Calculated properties

Crystal	Space group	System	Functional	Remark	Theoretical smallest direct gap [eV]	experimental value
LiOH	P4/nmm	-1.6% uniaxial strain along [110]	PBE0@PBE	-	6.940	-
cubic Mg₂Ge	-	-	r²SCAN	-	1.667	smallest direct gap = 1.6 eV (fluorite, Γ15 to Γ1 transition, from optical spectra)
HfS₂	-	2D sheet, +2% uniaxial strain along a shortest lattice vector, other dimensions held	GGA-PBEsol	-	1.786	-
KAu₃S₂	C2/m, #12	-	HSE06@PBE	-	2.139	-
GaTe	P6₃mc, #186	-	PBE+D3(BJ)	doubtful: the gap is so narrow that the bands may be crossed or inverted	0.502	GaTe (P63/mmc): smallest direct gap = 1.45 eV (film, optical transmission)
Sc2O2Se	I4/mmm	-	HSE	-	3.166	-
SnSi₅C₆	P3m1, #156	+0.75% biaxial strain in the (10-10) plane	HSE06@PBE	-	3.541	-
zinc-blende AlP	F-43m	-	GW (G0W0@PBE)	-	4.213	smallest direct gap = 3.62 eV (experimental value from Madelung's handbook)
CaTiO₃	R3m, #160	-	PBEsol+U	-	3.159	CaTiO3 (orthorhombic perovskite, Pnma): smallest direct gap = 3.5 eV (Gamma-Gamma, approximate)
ZrPtSSe₃	-	2D sheet	HSE06@PBE	-	1.428	-
HfSn₃O₆	P4/mmm, #123	at 2 GPa	HSE06@PBE	-	2.824	-
Sb2Se2Te	R3m	-1.5% biaxial strain in the (0001) plane	optB88-vdW	-	0.421	-
GeSn₂ZnO₄	Imm2, #44	at 3 GPa	LDA	-	1.547	-
ScHf₂TaO₈	I-4, #82	+3% biaxial strain in the (001) plane	HSE	-	5.297	-
KGaF₄	I-4m2, #119	-	GGA-PBE	-	5.251	-
Pb₂SeTe	P4mm, #99	+1% uniaxial strain along [001]	HSE06@PBE	-	0.822	unstrained PbSe0.5Te0.5 (alloy, Fm-3m): band gap = 0.3 eV (300 K, optical gap)